Computed values

SiTi₂ (space group I4/mcm) / DFT (LDA) / density of states within about 0.2 eV of the Fermi energy 0.518 states/eV per atom / total-energy difference E − E_P6̄2m 4.19 meV atom⁻¹
In3Ga2AsBi4 (space group Imm2) / SCAN+rVV10 / density of states within about 0.2 eV of the Fermi energy 0.118 states/eV per atom
GePd₃ (space group I4/mcm) / WC / density of states within about 0.4 eV of the Fermi energy 0.356 states/eV per atom
ZrVSi2O7 (space group C2) / DFT (PBEsol) / net magnetic moment μ 0.27 Bohr magnetons per atom
NNi₃Sn (space group Pm3̄m), +3% biaxial strain in the (111) plane / vdW-DF3-opt2 / density of states within about 0.2 eV of the Fermi energy 0.768 states/eV per atom / strain energy 10.29 meV atom⁻¹ / average in-plane stress (tensile positive) 4.746 GPa
K₂Li₂Se₄Ti (space group C222) / DFT (LDA) / volume 24.4 Å3/atom
Cd2Zn3S3Se2 (space group R3m) / PET-OMat-S (machine-learned potential) (remark: without LO-TO splitting) / highest optical phonon frequency at Γ 318 cm⁻¹
4H-SZn, +6.75% shear strain between [1-100] and [11-20] / DFT (PBEsol) (remark: without LO-TO splitting) / highest optical phonon frequency at Γ 338 cm⁻¹; vs measured: unstrained SZn (F-43m): highest zone-centre phonon = 278 cm⁻¹ (at 16 K, by Raman scattering)
MoP (space group P-6m2), +4.5% shear strain between [0001] and [11-20] / TPSS / density of states within about 0.2 eV of the Fermi energy 0.390 states/eV per atom / average electron speed at the Fermi level 6.177 10⁵ m/s / Drude ħω_p (rms average over x, y and z) 5.442 eV / direction-averaged resistivity scaling figure of merit (ρ0λ) 11.37 10⁻¹⁶ Ω m² / strain energy 16.26 meV atom⁻¹ / tangential stress 8.048 GPa
CdFr₂H₄ (space group I4/mmm), +3.6% shear strain between [001] and [110] / PET-MAD-S 1.6+D3(BJ) (machine-learned potential) (remark: doubtful: it relaxed to a cell whose proportions differ from the given one's by over 8%) / softest optical mode frequency at q = 0 (negative if unstable) -62.34 cm⁻¹
AsBInN (space group Amm2) / PET-OMat-S+D3(BJ) (machine-learned potential) / volume 19.6 Å3/atom
Co₂Mo (space group Fd3̄m) / MS0 / density of states within about 0.2 eV of the Fermi energy 1.009 states/eV per atom / spin polarisation near the Fermi level 11.51 % / max. atomic spin moment ms 1.636 μ_B
BMg₃N₃ (space group P4/mmm), -2.4% uniaxial strain along [110] / rSCAN / strain energy 3.215 meV atom⁻¹ / uniaxial stress (tension positive) -4.061 GPa
Cs3KPt2H4 (space group P-4m2) / DFT (PBEsol) / computed E_gap 1.61 eV
CrH₅Rb₂ (space group P4/mmm) / HISS (remark: not the ground state) / K0 21 GPa
GeO₈Ti₃ (space group C222) / PET-MAD-S 1.6 (machine-learned potential) / mean phonon thermal conductivity κph at a temperature of 300 K 8.365 W/mK / κl,avg (300 K, no isotope scattering) 8.411 W/mK
IrPTe (space group Pca2₁) / BEEF-vdW / volume 19.2 Å3/atom
L12 NbZn₃ / DFT (PBEsol) / E_f -0.18 eV atom⁻¹
HfGeO4 (space group Pmmm) / DFT (r2SCAN) / directionally averaged hole effective mass (harmonic mean) 2.092 m0
Nb₃P₄V (space group P3m1) / DFT (PBEsol) / softest optical mode frequency at q = 0 (negative if unstable) 122.8 cm⁻¹
AlC₂O₆Rb (space group R3̄) / SevenNet-0 (machine-learned potential) (remark: without LO-TO splitting) / highest optical phonon frequency at Γ 1391 cm⁻¹
InIrLiNb (space group F4̄3m) / hybrid DFT (HSE06) / computed E_gap 1.13 eV
Co2N (space group Pnnm), +5.4% shear strain between [010] and [100] / PET-OMat-S (machine-learned potential) (remark: without LO-TO splitting) / highest optical phonon frequency at Γ 723 cm⁻¹
FHOTh (space group R3̄m) / SevenNet-0+D3(BJ) (machine-learned potential) / volume 13.3 Å3/atom
Br₂Se₂Zr (space group C2/m), -2.4% biaxial strain in the (001) plane / rVV10 / softest optical mode frequency at q = 0 (negative if unstable) 56.81 cm⁻¹
ordered CdS₀.₆Se₀.₂Te₀.₂ (space group R3m) / DFT (r2SCAN) / softest optical mode frequency at q = 0 (negative if unstable) 22.41 cm⁻¹ / mean phonon thermal conductivity κph at a temperature of 300 K 3.837 W/mK / lattice contribution to the thermal conductivity normal to the c axis at 300 K 4.484 W/mK / κl,avg (300 K, no isotope scattering) 3.916 W/mK
NbRuSi (space group I4mm) / DFT (PBEsol) / elastic tensor component C13 170.8 GPa / elastic tensor component C33 343.6 GPa / elastic tensor component C44 101.3 GPa / Drude ħω_p (rms average over x, y and z) 4.385 eV / Drude plasma frequency for light polarized in the basal plane 4.553 eV / Drude plasma frequency for light polarized along c 4.029 eV
CInOY (space group R3̄m) / DFT (r2SCAN) / effective mass of electrons 0.26 m0
FO₃SeY (space group P2₁/m), -1.5% uniaxial strain along [100] / r²SCAN+D3(BJ)-ATM / computed E_gap 4.40 eV
S₂SeSn₃ (space group C2/m) / PET-MAD-S 1.6 (machine-learned potential) / maximum zone-centre vibrational frequency of the computational cell 192.2 cm⁻¹
PtAlGe (space group F-43m) / DFT (r2SCAN) / density of states within about 0.2 eV of the Fermi energy 0.347 states/eV per atom / average electron speed at the Fermi level 8.944 10⁵ m/s
CGe₂SiSn₄ (space group Amm2), +1.6% uniaxial strain along [100] / MS0 / computed E_gap 0.00 eV